Computed values

Task: estimate the DFT-PBEsol result for zinc-blende niobium(III) nitride [#216].
Answer: density of states within about 0.2 eV of the Fermi energy 0.685 states/eV per atom and Fermi velocity averaged over the Fermi surface 3.788 10⁵ m/s

Q: What does DFT-PBEsol give for simple cubic Bi [Pm-3m]?
A: The density of states within about 0.2 eV of the Fermi energy is 0.566 states/eV per atom and the Fermi velocity averaged over the Fermi surface is 16.36 10⁵ m/s.

Q: What does WC give for Si2CN4 [Aea2] (-1.2% biaxial strain in the (001) plane)?
A: The computed energy band gap is 4.24 eV.

Task: estimate the DFT-PBE result for TmCrSb$_2$Bi [#57].
Answer: cell volume per atom 24.5 Å3/atom

Task: estimate the WC result for niobium(IV) oxide [#12] (biaxially strained by +2.4% in the (100) plane).
Answer: cell volume per atom 13.4 Å3/atom
In experiments on unstrained NbO2 (I41/a), the volume is 11.68 Å³/atom (diffraction).

Q: What does DFT-PBE give for YbCrMnBi2 [P3m1]?
A: The unit-cell edge length a is 4.434 Å, the unit-cell edge length c is 7.849 Å, the crystal density is 8.673 g/cc, the mean nearest-neighbour distance is 2.863 Å, the shortest Bi nearest-neighbour distance is 2.778 Å and the longest Bi bond length in the first coordination shell is 2.828 Å.

Q: What does rSCAN give for MoNbS$_2$Se$_2$ [#187] (keeping the MoReS$_2$Se$_2$ lattice)?
A: The density of states within about 0.2 eV of the Fermi energy is 0.620 states/eV per atom.

Q: What does PBE+SOC give for TaW$_2$Nb$_2$ [#139] (keeping the TaW$_2$Mo$_2$ lattice)?
A: The density of states within about 0.2 eV of the Fermi energy is 0.721 states/eV per atom.

Task: estimate the DFT-r2SCAN result for Ge$_2$CO$_6$ [#5].
Answer: formation energy from the elements -1.49 eV atom⁻¹

Task: estimate the r2SCAN+D3(BJ) result for GaAl2SbAs2 [I-4m2] (at 6 GPa).
Answer: cell volume per atom 22.9 Å3/atom

Q: What does EAM (force field) give for CrB-type CuZr (biaxially strained by +3% in the (100) plane) (remark: doubtful: it relaxed to a cell whose proportions differ from the given one's by over 8%)?
A: The E(ε) − E(0) is 18.33 meV atom⁻¹ and the direction-averaged in-plane stress σ$_{ip}$ (positive for tension) is 5.450 GPa.

Task: estimate the DFT-PBEsol result for Ag2PbAsI [P3m1] (+1.5% biaxial strain in the (0001) plane).
Answer: E(ε) − E(0) 2.411 meV atom⁻¹ and direction-averaged in-plane stress σ$_{ip}$ (positive for tension) 0.965 GPa

Task: estimate the DFT-PBEsol result for Pd2Si [P-62m] (-2.4% uniaxial strain along [1-100]).
Answer: cell volume per atom 13.9 Å3/atom
Measurements on unstrained Pd2Si (P-62m) find a volume of 13.94 Å³/atom (diffraction).

Task: estimate the PBE0 result for InGa$_4$P$_5$ [#160] (at a pressure of 1.5 GPa).
Answer: computed energy band gap 2.65 eV

Q: What does DFT-PBEsol give for lanthanum copper oxysulfide [#129]?
A: The unit-cell edge length a is 3.936 Å, the unit-cell edge length c is 8.381 Å, the crystal density is 6.408 g/cc, the mean nearest-neighbour distance is 2.360 Å, the shortest S nearest-neighbour distance is 2.381 Å and the longest S bond length in the first coordination shell is 2.381 Å.
When it is measured, a = 3.993, c = 8.553 Å (ZrCuSiAs type) and the density is 6.14 g/cm³ (measured density).

Task: estimate the rigid-ion Morse (force field) result for manganous oxide [#119] (biaxially strained by -1.5% in the (001) plane).
Answer: cell volume per atom 14.0 Å3/atom
In experiments on unstrained MnO (Fm-3m), the volume is 10.98 Å³/atom (diffraction).

Q: What does DFT-r2SCAN give for MoO2 [Fm-3m] (remark: doubtful: it includes the strain energy of another functional's geometry)?
A: The energy difference ΔE vs. the rutile-type polymorph is 47.97 meV atom⁻¹.

Task: estimate the DFT-PBEsol result for a 2D sheet of bismuth sulphide (biaxial strain ε$_∥$ = -1%).
Answer: average electron effective mass 0.15 m₀

Task: estimate the DFT-PBEsol result for Pt$_7$Ag [#225].
Answer: cell volume per atom 15.1 Å3/atom

Q: What does rev-vdW-DF2 give for AuFeOS [#160] (+2.4% (0001) biaxial strain, out-of-plane dimension fixed)?
A: The net spin moment is 0.50 Bohr magnetons per atom.

Q: What does MACE-MPA-0 (machine-learned potential) give for CoAgAl2 [P4mm] (remark: without LO-TO splitting)?
A: The maximum zone-center phonon frequency (no LO-TO splitting) is 294 cm⁻¹.

Task: estimate the PET-OMat-S (machine-learned potential) result for CaLuB6C6 [R3m] (remark: doubtful: it relaxed to a cell whose proportions differ from the given one's by over 8%).
Answer: K$_0$ 139 GPa

Task: estimate the SCAN result for Ag$_2$SeBr$_6$ [#225] (remark: doubtful: it includes the strain energy of another functional's geometry).
Answer: formation energy from the elements -0.15 eV atom⁻¹

Q: What does LAK give for VWN$_2$ [#25] (-1.6% strain applied along the [001] axis)?
A: The cell volume per atom is 9.5 Å3/atom.

Q: What does DFT-r2SCAN give for Au4AgIn2Sn [Pmm2] (-1.5% uniaxial strain along [100])?
A: The longest Ag bond length in the first coordination shell is 3.028 Å and the average strain perpendicular to the loading direction is 0.501 %.

Task: estimate the DFT (LDA) result for HfVTiO$_6$ [#156] (at a pressure of 15 GPa).
Answer: density of states within about 0.2 eV of the Fermi energy 0.275 states/eV per atom, degree of spin polarisation around E$_F$ 99.98 % and largest atomic spin magnetic moment 0.974 Bohr magnetons

Task: estimate the PBEsol+SOC result for a 2D sheet of tantalum(IV) selenide.
Answer: electron work function 5.44 eV

Task: estimate the DFT-PBE result for Hg$_2$SSe [#186].
Answer: cell volume per atom 29.1 Å3/atom

Q: What does DFT-PBEsol give for CeZr [R-3m]?
A: The density of states within about 0.2 eV of the Fermi energy is 2.405 states/eV per atom and the Fermi velocity averaged over the Fermi surface is 2.700 10⁵ m/s.

Task: estimate the PET-MAD-S 1.6 (machine-learned potential) result for cubic tungstia.
Answer: elastic-constant Debye temperature T$_D$ 568.0 K
When WO3 (phase not stated) is measured, the Debye temperature is 380 K (1 to 55 K, calorimetric, heat capacity).

Q: What does DFT-PBE give for spinel cadmium aluminum sulfide?
A: The lowest q = 0 optical phonon frequency ν$_{opt}$ (minus sign if imaginary) is 95.74 cm⁻¹, the relative permittivity ε$_r$ (electronic contribution, averaged over directions) is 6.363, the mean long-wavelength refractive index is 2.522 and the n$_e$ − n$_o$ is 0.000.

Task: estimate the DFT-PBEsol result for thallium indium sulfide-III (biaxially strained by +1% in the (11$\bar{2}$0) plane).
Answer: cell volume per atom 23.5 Å3/atom
Experiment gives unstrained TlInS2 (P63/mmc) a volume of 23.43 Å³/atom (diffraction).